Calculated properties

Compound & Symmetry & Case & Method & Atomic volume [Å^3/atom] & measured \\
\hline
InWBa2O6 & Fm-3m, cubic & - & rSCAN & 14.1 & - \\
SnFe2La & P63/mmc, hexagonal & - & MACE-MPA-0 (machine-learned potential) & 21.9 & - \\
Ru2SrO6 & P-31m, trigonal & - & PET-OMAD-S+D3(BJ) (machine-learned potential) & 13.1 & - \\
ordered Mg0.5Hg0.5Te & Pmn21, orthorhombic & -1.5% uniaxial strain parallel to [010] & rSCAN & 34.5 & - \\
Re4S2Te3Se3 & Pm, monoclinic & - & LDA & 20.5 & - \\
CsNa2Cl3 & P-3m1 & - & LDA & 25.2 & - \\
neptunium(III) bromide & P63/m, hexagonal & - & HSE03 & 30.4 & volume = 29.73 Å³/atom (diffraction) \\
LaVRhSn4 & Pnma & - & PBE & 23.0 & - \\
AuNi & R-3m, rhombohedral & - & SevenNet-l3i5 (machine-learned potential) & 14.9 & - \\
In3Sc4N7 & I4/mmm, tetragonal & external pressure of 3 GPa & mBEEF & 11.9 & - \\
SnCs2Cl5Br & I4mm, tetragonal & - & r2SCAN & 32.8 & - \\
Hg2SrBaSb2 & P-3m1, trigonal & external pressure of 6 GPa & r2SCAN & 28.1 & - \\